First-principles data

| crystal | space group | system | expt. | functional | remark | result |
|---|---|---|---|---|---|---|
| ZrWC2 | P-6m2 | - | - | PBEsol | - | cell length a 3.038 Å; unit cell dimension c 5.783 Å; theoretical density 10.74 g/cc; average nearest-neighbor distance ⟨d_NN⟩ 2.233 Å; shortest bond length from Zr to its first coordination sphere 2.360 Å; maximum first-shell bond length around zirconium 2.360 Å |
| PtPdSi | Amm2 | +0.8% biaxial strain in the (001) plane | - | PBEsol | - | cell length a 3.582 Å; b-axis length 11.15 Å; unit cell dimension c 6.406 Å; theoretical density 12.83 g/cc; average nearest-neighbor distance ⟨d_NN⟩ 2.436 Å; shortest bond length from Pd to its first coordination sphere 2.382 Å |
| InGaPAs | P3m1 | -1.6% biaxial strain in the (0001) plane | - | PBEsol | - | cell length a 3.991 Å; unit cell dimension c 6.795 Å; theoretical density 5.145 g/cc; average nearest-neighbor distance ⟨d_NN⟩ 2.454 Å; shortest bond length from As to its first coordination sphere 2.444 Å; maximum first-shell bond length around arsenic 2.547 Å |
| LaCuSTe | P21/c | +0.75% biaxial strain in the (010) plane | LaCuSTe (P21/c): a = 6.495, b = 7.769, c = 7.466 Å (153 K, X-ray diffraction, on the paper's own axes) | r²SCAN | - | cell length a 6.559 Å; b-axis length 7.747 Å; unit cell dimension c 7.567 Å; theoretical density 6.276 g/cc; average nearest-neighbor distance ⟨d_NN⟩ 2.537 Å; shortest bond length from La to its first coordination sphere 2.886 Å |
| Y3CdAlS7 | P63 | -0.75% biaxial strain in the (0001) plane | - | PBEsol | - | cell length a 9.498 Å; unit cell dimension c 6.226 Å; theoretical density 4.305 g/cc; average nearest-neighbor distance ⟨d_NN⟩ 2.483 Å; shortest bond length from Al to its first coordination sphere 2.252 Å; maximum first-shell bond length around aluminum 2.256 Å |
| CdZn2SSe2 | Cm | +0.5% uniaxial strain along [100] | - | PBE | - | cell length a 13.63 Å; b-axis length 4.062 Å; unit cell dimension c 5.790 Å; theoretical density 4.954 g/cc; average nearest-neighbor distance ⟨d_NN⟩ 2.443 Å; shortest bond length from Cd to its first coordination sphere 2.568 Å |
| NbPBr | P-6m2 | +0.75% biaxial strain in the (0001) plane | - | PBE+D3(BJ) | - | cell length a 3.287 Å; unit cell dimension c 12.51 Å; theoretical density 5.785 g/cc; average nearest-neighbor distance ⟨d_NN⟩ 2.582 Å; shortest bond length from P to its first coordination sphere 2.509 Å; maximum first-shell bond length around phosphorus 2.509 Å |
| DyCeFe2Si2 | P4mm | -1% biaxial strain in the (001) plane | - | PBEsol | - | cell length a 3.956 Å; unit cell dimension c 6.491 Å; theoretical density 7.692 g/cc; average nearest-neighbor distance ⟨d_NN⟩ 2.480 Å; shortest bond length from Si to its first coordination sphere 2.288 Å; maximum first-shell bond length around silicon 2.305 Å |
| LiCrMo2O8 | P-1 | - | - | PBE+U | - | cell length a 6.802 Å; b-axis length 7.161 Å; unit cell dimension c 7.577 Å |
| NaCrSe2 | C2/m | at 3 GPa | - | PBE | not the ground state | cell length a 6.343 Å; b-axis length 3.716 Å; unit cell dimension c 7.086 Å; theoretical density 4.867 g/cc; average nearest-neighbor distance ⟨d_NN⟩ 2.633 Å; shortest bond length from Na to its first coordination sphere 2.913 Å |
| GeBi2Sb2Te7 | P-3m1 | - | - | rev-vdW-DF2 | - | cell length a 4.347 Å; unit cell dimension c 23.76 Å; theoretical density 6.950 g/cc; average nearest-neighbor distance ⟨d_NN⟩ 3.059 Å; shortest bond length from Sb to its first coordination sphere 3.031 Å; maximum first-shell bond length around antimony 3.201 Å |
| InGa7P5As3 | Cm | -1% uniaxial strain along [010] | - | PBE | - | cell length a 26.25 Å; b-axis length 3.955 Å; unit cell dimension c 6.944 Å; theoretical density 4.545 g/cc; average nearest-neighbor distance ⟨d_NN⟩ 2.410 Å; shortest bond length from As to its first coordination sphere 2.467 Å |
| In6PAs3Sb2 | P3m1 | - | - | PBE | - | cell length a 4.064 Å; unit cell dimension c 21.05 Å; theoretical density 6.551 g/cc; average nearest-neighbor distance ⟨d_NN⟩ 2.862 Å; shortest bond length from Sb to its first coordination sphere 3.108 Å; maximum first-shell bond length around antimony 3.143 Å |
| Li2Al2SiGe3O12 | P1 | - | - | PBE | - | cell length a 5.436 Å; b-axis length 6.523 Å; unit cell dimension c 6.581 Å; theoretical density 3.892 g/cc; average nearest-neighbor distance ⟨d_NN⟩ 1.765 Å; shortest bond length from Ge to its first coordination sphere 1.714 Å |
| orthorhombic perovskite BaTiO3 | - | +1% biaxial strain in the (001) plane | BaTiO3 (Amm2): a = 3.99, b = 5.669, c = 5.682 Å (diffraction, on the paper's own axes); unstrained BaTiO3 (perovskite, P4mm): density 6.02 g/cm³ | PBE | - | cell length a 4.022 Å; b-axis length 5.866 Å; unit cell dimension c 5.832 Å; theoretical density 5.629 g/cc; average nearest-neighbor distance ⟨d_NN⟩ 2.070 Å; shortest bond length from O to its first coordination sphere 1.848 Å |
| PbCdH4 | P4/mmm | - | - | PBE | - | cell length a 3.770 Å; unit cell dimension c 5.386 Å; theoretical density 7.021 g/cc; average nearest-neighbor distance ⟨d_NN⟩ 2.282 Å; shortest bond length from H to its first coordination sphere 2.264 Å; maximum first-shell bond length around hydrogen 2.878 Å |